TaFeGa5 (space group P4/mmm) | DFT (r2SCAN) | volume: 15.1 Å³/atom
orthorhombic LaLu<sub>2</sub>AlO<sub>6</sub> (space group Pmn2<sub>1</sub>, #31) | SevenNet-0 (machine-learned potential) | volume: 13.2 Å³/atom
tetragonal Cs<sub>2</sub>InBr<sub>4</sub>Cl (space group I4mm, #107) | PBE0 | volume: 42.2 Å³/atom
orthorhombic HfO<sub>2</sub> (space group Pbcn, #60) | r2SCAN+D3(BJ) | volume: 12.2 Å³/atom; vs observed: HfO2 (P21/c): volume = 11.53 Å³/atom (diffraction)
orthorhombic ScPdGa (space group Pnma, #62) | DFT-PBEsol | volume: 16.8 Å³/atom
Ta8BP3 (space group P422) | PET-MAD-S 1.6 (machine-learned potential) | volume: 14.8 Å³/atom
orthorhombic HfTa<sub>2</sub>TiSi<sub>2</sub> (space group Pmc2<sub>1</sub>, #26) | hybrid DFT (HSE06) | volume: 16.4 Å³/atom
rhombohedral Ge<sub>2</sub>STe (space group R3m, #160) | MACE-MPA-0 (machine-learned potential) | volume: 24.7 Å³/atom
cubic V<sub>2</sub>Al<sub>3</sub> (space group P4<sub>1</sub>32, #213) | DFT (r2SCAN) | volume: 14.9 Å³/atom
Ir₂TbB₂ (space group Fddd, no. 70) | DFT-PBEsol | volume: 14.4 Å³/atom
Cd2HgSeTe2 (space group Cm) | hybrid DFT (HSE06) | volume: 33.2 Å³/atom
Sc2Ag2HfZrS8 (space group C2/m) | DFT-PBEsol | volume: 21.2 Å³/atom
RhAl3 (space group Cmcm) | PET-MAD-S 1.6 (machine-learned potential) | volume: 15.2 Å³/atom
orthorhombic WSi<sub>3</sub>O<sub>8</sub> (space group Immm, #71) | DFT-PBEsol | volume: 8.8 Å³/atom
LaTeO4F (space group C2/m) | hybrid DFT (HSE06) | volume: 18.8 Å³/atom
TiAlBr2Cl4 (space group P-1) | DFT (r2SCAN) | volume: 23.1 Å³/atom
triclinic Be<sub>2</sub>SnPbPAs<sub>3</sub> (space group P1, #1) | MACE-MPA-0 (machine-learned potential) | volume: 22.4 Å³/atom
monoclinic Rh<sub>2</sub>P<sub>2</sub>SeS (space group P2<sub>1</sub>, #4) | BEEF-vdW | volume: 16.3 Å³/atom
monoclinic AcLaTl<sub>2</sub>Te<sub>4</sub> (space group P2/m, #10) | DFT (r2SCAN) | volume: 39.6 Å³/atom
monoclinic Mn<sub>2</sub>FeCo (space group Cm, #8) | DFT (r2SCAN) | volume: 10.1 Å³/atom
tetragonal CaNi<sub>4</sub>Si<sub>2</sub> (space group I4/mcm, #140) | DFT-PBEsol | volume: 13.2 Å³/atom
orthorhombic Sc<sub>2</sub>Ag<sub>2</sub>Al (space group Cmmm, #65) | DFT (r2SCAN) | volume: 19.3 Å³/atom
BeTl2GeTe4 (space group I-42m) | DFT-PBEsol | volume: 28.4 Å³/atom
La8CuSn2 (space group P-1) | DFT-PBEsol | volume: 30.0 Å³/atom
orthorhombic CsRbTe<sub>3</sub> (space group Cmc2<sub>1</sub>, #36) | DFT-PBEsol | volume: 40.9 Å³/atom
monoclinic Hf<sub>2</sub>TiSe<sub>6</sub> (space group C2/m, #12) | rev-vdW-DF2 | volume: 23.8 Å³/atom
monoclinic SiS<sub>2</sub> (space group C2/c, #15) | BEEF-vdW | volume: 27.7 Å³/atom; vs observed: SiS2 (I-42d): volume = 21.34 Å³/atom (diffraction)
orthorhombic Y<sub>5</sub>ScGa<sub>2</sub>O<sub>2</sub> (space group Amm2, #38) | MACE-MPA-0 (machine-learned potential) | volume: 20.5 Å³/atom
La3YRu4Pb4Si4 (space group Cm) | DFT-PBEsol | volume: 21.5 Å³/atom
TaAu4 (space group I4/mmm) | rev-vdW-DF2 | volume: 17.5 Å³/atom
NbSiBi (space group P4/nmm) | DFT-PBEsol | volume: 19.1 Å³/atom
rhombohedral BaVF<sub>6</sub> (space group R-3, #148) | hybrid DFT (HSE06) | volume: 14.3 Å³/atom